Computed values

* Zr4RhN2 in I4/mmm: DFT (PBEsol) V/N 15 Å3/atom
* tetragonal Ca$_{2}$Sn in I4/mmm: r2SCAN meta-GGA V/N 31 Å3/atom
* anatase HfO$_{2}$: HSE06 hybrid DFT V/N 14 Å3/atom; vs measured: HfO2 (P21/c): volume = 11.53 Å³/atom (diffraction)
* orthorhombic Co7ZnB4 in #65: r2SCAN meta-GGA V/N 9 Å3/atom
* trigonal MgCdZnAs$_{2}$ in P3m1: r2SCAN meta-GGA V/N 21 Å3/atom
* NaYPt2 in Fm-3m: r2SCAN meta-GGA V/N 19 Å3/atom
* tetragonal FeBeGe in I4mm: DFT (PBEsol) V/N 10 Å3/atom
* Nb3Sb in Pm-3n: r2SCAN meta-GGA V/N 18 Å3/atom; vs measured: volume = 18.19 Å³/atom (diffraction)
* Y2ZrIr in Pnma: r2SCAN meta-GGA V/N 25 Å3/atom
* rhombohedral Zn$_{2}$GaAl in R3m: r2SCAN+rVV10 V/N 15 Å3/atom
* rhombohedral Cu$_{5}$Zn$_{2}$Al$_{5}$ in R$\bar{3}$m: r2SCAN meta-GGA V/N 14 Å3/atom
* monoclinic KBa$_{11}$Ru$_{3}$OsH$_{24}$O$_{3}$F in Pm: r2SCAN meta-GGA V/N 15 Å3/atom
* cubic ReTeSe in F$\bar{4}$3m: r2SCAN+rVV10 V/N 22 Å3/atom
* Cu22OTe16 in Cm: r2SCAN meta-GGA V/N 20 Å3/atom
* triclinic Si$_{3}$F$_{10}$ in P$\bar{1}$: HSE06 hybrid DFT V/N 19 Å3/atom
* cubic Ag$_{3}$Ge$_{2}$Si$_{3}$P$_{6}$ in I$\bar{4}$3m: r2SCAN meta-GGA V/N 19 Å3/atom
* RbK2AgAl4O8 in P212121: r2SCAN+rVV10 V/N 14 Å3/atom
* Mn15FeO32(NO2) in P1: r2SCAN+U V/N 11 Å3/atom
* tetragonal ZrNbCN in P4/mmm: r2SCAN meta-GGA V/N 12 Å3/atom
* orthorhombic RbLi2I2Br in #31: r2SCAN+rVV10 V/N 36 Å3/atom
* La4As3 in I4/mmm: r2SCAN+rVV10 V/N 29 Å3/atom
* Ta2OsIrSi2 in Pmc21: r2SCAN meta-GGA V/N 15 Å3/atom
* NiBe3 in I4/mmm: r2SCAN meta-GGA V/N 8 Å3/atom
* tetragonal LiBTe$_{2}$ in I$\bar{4}$2d: HSE06+D3 V/N 22 Å3/atom